First-principles data

According to PBEsol+D3(BJ), ordered AlP₀.₈As₀.₂ (space group Imm2) (under 4 GPa pressure) has a volume of 20 Å³/atom.

At the PBEsol level, Cu2CdSnS2Se2 (space group C2) (+0.75% biaxial strain in the (001) plane) shows a volume of 22 Å³/atom.

At the PET-OMAD-S (machine-learned potential) level, TaPt₂ (space group I4/mmm) shows a volume of 16 Å³/atom. Experiment gives TaPt2 (Cmcm) a volume of 15.90 Å³/atom (diffraction).

At the r2SCAN level, SrNiGeZn₂ (space group Cmcm) shows a volume of 19 Å³/atom.